## CaPtN (Amm2)
r²SCAN+rVV10 results
lowest plasma energy Ep over electric-field directions: 0.79 eV
solar absorption efficiency of a flat surface: 52 %
Q_LSP (−ε′/ε″) at 633 nm: 0.00
spectral reflectance at 633 nm: 49 %
ΔR between polarizations at 633 nm: 68 points

## Ag3IrNb2S6 (R-3m)
hybrid DFT (HSE06) results
calculated energy band gap: 0.57 eV

## Ba2CaLaBi3 (P2_13)
DFT (r2SCAN) results
magnetization M: 0.00 Bohr magnetons per atom

## boric oxide (B2O3) (Cmcm)
DFT (r2SCAN) results
volume: 10.0 A^3/atom
observed: B2O3 (P3121): volume = 9.05 Å³/atom (diffraction)

## Rb4ZnO3 (P-1)
hybrid DFT (HSE06) results
calculated energy band gap: 3.02 eV

## Li15Mg6Cu15Sb4 (P-3m1)
DFT (r2SCAN) results
lowest plasma energy Ep over electric-field directions: 0.27 eV
second-highest principal plasma energy divided by the highest: 1

## LiCo2CrO4 (Cmmm)
r²SCAN+U results
magnetization M: 0.38 Bohr magnetons per atom

## Au2SnSb3 (R-3)
r²SCAN+rVV10, from the optical spectrum results
ħω_p (Drude): 4.10 eV

## Ti7Fe16AlSi8 (Fm-3m)
r²SCAN, from the elastic constants results
polycrystalline longitudinal sound velocity: 8.25 km s⁻¹
shear-wave speed in the polycrystal: 4.86 km s⁻¹
θD from the elastic constants Cij: 718 K

## Sn3TaS8 (P-3m1)
DFT (PBEsol) results
magnetization M: 0.00 Bohr magnetons per atom

## Na4AsH (Cmc21)
DFT (r2SCAN) results
heat of formation: -0.43 eV per atom

## RePoS (F-43m)
DFT (r2SCAN) results
magnetization M: 0.00 Bohr magnetons per atom